Simulation summary

MoNbS$_4$ (R3m, no. 160), at 3 GPa
functional: r2SCAN+D3(BJ)
theoretical E$_{gap}$: 0.00 eV

In$_2$Li$_3$ (R-3m, no. 166), -0.5% biaxial strain in the (0001) plane
functional: r2SCAN
cell parameter a: 4.705 Å
lattice parameter c: 14.59 Å
theoretical density: 4.460 g/cm^3
mean nearest-neighbour distance: 2.826 Å
shortest Li–neighbor distance in the first coordination shell: 2.776 Å
largest Li–ligand distance in the first coordination shell: 3.286 Å
measured: unstrained In2Li3 (R-3m): a = 4.74, c = 14.7 Å (single crystal, single-crystal X-ray diffraction)

AlCoPt (P6$_3$/mmc, no. 194)
functional: RPA@PBEsol
remark: doubtful: it includes the strain energy of another functional's geometry
total-energy difference E − E_C2/m: 159.6 meV per atom

Nb3Ir (Pm-3n), +1% uniaxial strain along [111]
functional: PBEsol
volume: 16.7 A^3/atom
measured: unstrained Nb3Ir (Pm-3n): volume = 16.92 Å³/atom (diffraction)

AsB$_8$P$_6$Sb (Amm2, no. 38)
functional: r2SCAN
theoretical E$_{gap}$: 1.22 eV

C4Cl4S3 (P-1), -0.75% biaxial strain in the (001) plane
functional: r2SCAN+D3(BJ)
E(ε) − E(0): 0.193 meV per atom
average of the two in-plane principal stresses (tension taken as positive): -0.192 GPa

Br$_3$CsPb (P4/mbm, no. 127), +2.4% biaxial strain in the (001) plane
functional: BEEF-vdW
m$_h$* (harmonic average over directions): 0.241 m_e
measured: unstrained Br3CsPb (Pnma): hole mass = 0.26 m_e (angle-resolved photoelectron spectroscopy)

Cs$_2$F$_5$NbORb (I4mm, no. 107)
functional: PBEsol
E$_{form}$: -2.81 eV per atom

Zr3Co3Zn2Hg (Amm2), Amm2 order with 33% unlike pairs
functional: HSE06
total magnetic moment per atom: 0.41 μ_B/atom

CdHg$_4$Se$_5$ (I-4, no. 82), -4.5% biaxial strain in the (001) plane
functional: N12
volume: 28.4 A^3/atom

Ba$_2$PdTe (R-3m, no. 166)
functional: LDA
m$_e$*: 0.20 m_e

Fe2CoCuB4 (Imm2), -2.4% uniaxial strain along [100]
functional: PBEsol
volume: 7.8 A^3/atom

CoMoSi (P4/nmm, no. 129)
functional: r2SCAN-L
volume: 12.6 A^3/atom

B$_4$Mn$_3$ (Immm, no. 71), -2.4% biaxial strain in the (100) plane, other dimensions held
functional: PBEsol
remark: doubtful
E(ε) − E(0): 21.67 meV per atom

zinc-blende MgTe
functional: BLYP
m$_e$*: 0.17 m_e

AuGaSTe (Cc, no. 9)
functional: PBEsol
remark: without LO-TO splitting
top zone-centre optical mode: 367 cm^-1

AlSn$_3$Y$_{12}$ (P4/mmm, no. 123), +1.12% shear strain between [110] and [001]
functional: r2SCAN
mean density of states in a window of roughly ±0.4 eV centred on E$_F$: 1.272 states/eV per atom
E(ε) − E(0): 0.370 meV per atom
shear stress: 0.372 GPa

As$_4$Rh$_4$SeTe$_3$ (R3, no. 146)
functional: MACE-MPA-0 (machine-learned potential)
G$_{Hill}$: 65.02 GPa
VRH Young's modulus: 164.8 GPa
elastic tensor component C$_{11}$: 196.4 GPa
elastic tensor component C$_{12}$: 69.09 GPa
elastic tensor component C$_{13}$: 82.53 GPa
elastic tensor component C$_{33}$: 204.0 GPa

Pd5Ag2Cu2Sn3 (Imm2), +1.2% uniaxial strain along [001]
functional: r2SCAN
theoretical E$_{gap}$: 0.00 eV

C$_4$H$_{20}$B$_4$Cl$_2$N$_2$O$_6$ (P-1, no. 2), at 3 GPa
functional: LDA
theoretical E$_{gap}$: 3.55 eV

Be$_3$Cd$_4$S$_6$Se (R3m, no. 160)
functional: PBEsol
volume: 20.4 A^3/atom

Ru2IrCo3Ni2 (Pmmm), +0.75% biaxial strain in the (001) plane
functional: OFR2
mean density of states in a window of roughly ±0.2 eV centred on E$_F$: 1.084 states/eV per atom
DOS spin polarization near E$_F$: -8.96 %
largest local magnetic moment (spin contribution): 1.714 μB

CSi (P-4m2, no. 115)
functional: LDA+SOC
mean density of states in a window of roughly ±0.2 eV centred on E$_F$: 0.245 states/eV per atom

C$_4$N$_4$NbTa$_6$W (Fmm2, no. 42)
functional: r2SCAN
mean density of states in a window of roughly ±0.4 eV centred on E$_F$: 0.426 states/eV per atom

NbRh$_2$ (Fd-3m, no. 227), on the lattice of NbCo2
functional: PBEsol
Hill-averaged Poisson ratio: 0.338
longitudinal sound velocity v$_l$ (polycrystalline): 8.379 km s⁻¹
transverse sound velocity v$_t$ of the polycrystalline aggregate: 4.145 km s⁻¹
Debye temperature Θ$_D$ from the average sound velocity: 601.3 K

zircon-type LuO$_4$V, +3% biaxial strain in the (001) plane, other dimensions held
functional: r2SCAN
m$_h$* (harmonic average over directions): 4.995 m_e
E(ε) − E(0): 19.14 meV per atom
average of the two in-plane principal stresses (tension taken as positive): 8.010 GPa

CdHg$_2$S$_2$Se (Cmc2$_1$, no. 36)
functional: PBEsol+D3(BJ)
remark: doubtful: it includes the strain energy of another functional's geometry
E$_{form}$: -0.33 eV per atom

NbS$_3$Sr (Pm-3m, no. 221)
functional: r2SCAN
mean density of states in a window of roughly ±0.2 eV centred on E$_F$: 0.275 states/eV per atom

B$_2$MoV (Amm2, no. 38)
functional: SevenNet-0 (machine-learned potential)
compression modulus: 242 GPa

GeTi$_5$ (Cmmm, no. 65)
functional: RPA@r2SCAN
E$_{form}$: -0.26 eV per atom

Ba$_2$GeSe$_4$ (P2$_1$/m, no. 11), +2% biaxial strain in the (100) plane
functional: PBEsol
m$_h$* (harmonic average over directions): 0.390 m_e
E(ε) − E(0): 3.132 meV per atom
average of the two in-plane principal stresses (tension taken as positive): 0.850 GPa

AgAlPtTi (I-4m2, no. 119)
functional: r2SCAN+rVV10
E$_{form}$: -0.62 eV per atom